Computed values

At the GFN1-xTB (tight binding) level, GeSi2N4 (space group No. 9) ((010) biaxial strain, ε = -0.5%) shows a calculated energy band gap of 3.6 eV.

According to HSE06@PBE, Li2TaNbO6 (lithium tantalum niobium oxide) (space group No. 146) (uniaxial [0001] strain of -1%) has a calculated energy band gap of 5.5 eV.

According to rev-vdW-DF2, TaNbC2 (tantalum niobium carbide) (space group No. 187) has a calculated energy band gap of 0.0 eV.

According to DFT (PBE), ScLuTa2O8 (scandium lutetium tantalum oxide) (space group No. 3) (uniaxial [001] strain of +1.5%) has a calculated energy band gap of 4.0 eV.

According to SCAN, chalcopyrite silver aluminum sulfide has a calculated energy band gap of 2.5 eV. When it is measured, the band gap is 3.13 eV (single crystal, room-temperature gap).

According to DFT (PBE), Sc3AlN4 (scandium aluminum nitride) (space group No. 6) has a calculated energy band gap of 1.0 eV.

At the HSE06@PBE level, HfZrS4 (hafnium zirconium sulfide) (space group No. 11) shows a calculated energy band gap of 1.9 eV.

At the vdW-DF-cx level, layered lithium cobalt oxide (space group No. 166) shows a calculated energy band gap of 0.9 eV.

According to r2SCAN meta-GGA, selenium (space group No. 26) (at p = 4.5 GPa) has a calculated energy band gap of 0.0 eV. Experiment gives Se (P3121) at ambient pressure a band gap of 1.8 eV (0 K).

According to GW (G0W0 from PBE), BaPbSn2O6 (barium lead tin oxide) (space group No. 38) has a calculated energy band gap of 1.7 eV.

According to DFT (PBE), In2B2N3As (space group Cm) (at 10 GPa) has a calculated energy band gap of 0.0 eV.

According to DFT-LDA, SrGa2Sn2 intermetallic (space group No. 44) has a calculated energy band gap of 0.0 eV.

According to mBJ, Na6AsPSe8 (space group No. 81) ((001) biaxial strain, ε = -0.75%) has a calculated energy band gap of 1.5 eV.

At the HSE06 hybrid DFT level, tetragonal copper(I) tetraiodomercurate(II) (uniaxial [110] strain of +2.4%) shows a calculated energy band gap of 1.7 eV. Measurements on Cu2HgI4 (I-42m) find a band gap of 1.96 eV (film, optical measurement).

According to DFT-LDA, TiSi2O6 (space group C222) has a calculated energy band gap of 4.3 eV.

At the SCAN level, PdCoB2 (palladium cobalt boride) (space group No. 11) shows a calculated energy band gap of 0.0 eV.

According to DFT (PBEsol), YInN2 (yttrium indium nitride) (space group No. 129) has a calculated energy band gap of 0.7 eV.

At the HSE03 level, wurtzite aluminum nitride ((0001) biaxial strain, ε = +0.75%) shows a calculated energy band gap of 5.1 eV. Experimentally, unstrained AlN (wurtzite, P63mc) has a band gap of 6.28 eV (300 K).

At the GW (G0W0 from PBEsol) level, CuPt-ordered GaAlAs2 (space group R3m) shows a calculated energy band gap of 1.7 eV.

At the DFT (PBEsol) level, CrMoN2 (chromium molybdenum nitride) (space group No. 156) ((0001) biaxial strain, ε = -1.5%) shows a calculated energy band gap of 0.0 eV.

At the DFT (PBE) level, BC2N (space group Pmm2) (-1.5% biaxial strain in the (100) plane) shows a calculated energy band gap of 1.7 eV. Measurements on unstrained BC2N (phase not stated) find a band gap of 2.0 eV.

At the PBE+D3(BJ)+SOC level, Ga2CS (space group No. 160) (uniaxially strained by +2% along [0001], zero transverse strain) shows a calculated energy band gap of 1.0 eV.

According to DFT (PBEsol), ScCN (space group C2/m) (on the lattice of ThCN) has a calculated energy band gap of 0.0 eV.

According to GFN1-xTB (tight binding), SnSi3CGe3 (space group No. 8) ((001) biaxial strain, ε = -1.5%) (remark: doubtful: the gap is so narrow that the bands may be crossed or inverted) has a calculated energy band gap of 0.1 eV.

According to HSE06@PBE, indium monotelluride (space group No. 160) has a calculated energy band gap of 0.7 eV. As measured, InTe (tetragonal TlSe-type, I4/mcm) has a band gap of 0.4 eV (77 K, scanning tunnelling spectroscopy).

At the HSE06@PBE level, beta-tin nitride shows a calculated energy band gap of 1.3 eV. Experimentally, Sn3N4 (γ, spinel, Fd-3m) has a band gap of 1.55 eV.

According to DFT (PBEsol), Co2NiCu intermetallic (space group No. 139) has a calculated energy band gap of 0.0 eV.

According to DFT (PBEsol), scandium aluminate (space group No. 8) ((100) biaxial strain, ε = +0.75%) has a calculated energy band gap of 4.0 eV.

At the PW91 level, Zn8S7Se (space group No. 156) shows a calculated energy band gap of 1.6 eV.

At the DFT-LDA level, InGa2Sb3 (indium gallium antimonide) (space group No. 8) shows a calculated energy band gap of 0.0 eV.

According to DFT (PBEsol), MnFePtNi intermetallic (space group No. 99) ((110) biaxial strain, ε = -2.4%) has a calculated energy band gap of 0.0 eV.

At the SCAN level, Ca3La3Sn2 intermetallic (space group No. 47) ((001) biaxial strain, ε = -4.5%) shows a calculated energy band gap of 0.0 eV.